First-principles data

[LDA] In3Ga3SSe5 (space group Cm), sheet, 1 layer: electron affinity = 4.49 eV
[HISS] A-gadolinia, (11-20) slab, 5.6 Å thin film: electron affinity = 1.22 eV; vs experimental value: Gd2O3 (Ia-3): electron affinity = 2.5 eV
[HSE06] Cs2RbScF6 (space group Fm-3m), (110) slab, 13.2 Å thin film: electron affinity = 1.27 eV
[PBEsol] lithium orthoniobate (space group I4/mmm), (100) slab, 4.1 Å thin film: electron affinity = 2.49 eV
[r2SCAN+rVV10] molybdenum ditelluride (space group P-6m2), freestanding sheet, 4 layers thick: electron affinity = 3.97 eV; vs experimental value: MoTe2 (P63/mmc): electron affinity = 4.14 eV (film, 5.6 nm, UPS valence edge combined with the Tauc gap)
[TASK] nickel disulfide, platinum at the nickel position in a sheet, 1/8 substitution: electron affinity = 4.28 eV
[HSE06] Sn3SeTe2 (space group P-3m1), (11-20) slab, 4.4 Å thin film: electron affinity = 3.52 eV
[revTPSS] KAuTe2 (space group P4/mbm), (100) slab, 16.1 Å thin film: electron affinity = 4.20 eV
[PBEsol+D3] LiSrAs (space group Pnma), (010) slab, 11.2 Å thin film: electron affinity = 1.55 eV
[rev-vdW-DF2] KNa2Sb (space group Fm-3m), (110) slab, 13.6 Å thin film: electron affinity = 3.08 eV; vs experimental value: KNa2Sb (cubic, Fm-3m): electron affinity = 1 eV (p-type photocathode)
[r2SCAN] In2PAs (space group Pca2_1), (110) slab, 10.3 Å thin film: electron affinity = 4.43 eV
[PBEsol] LaScAl2O6 (space group Imm2), (100) surface, 7.9 Å film (remark: doubtful: the cell's symmetry or starting geometry may have kept it from a lower structure): electron affinity = 3.26 eV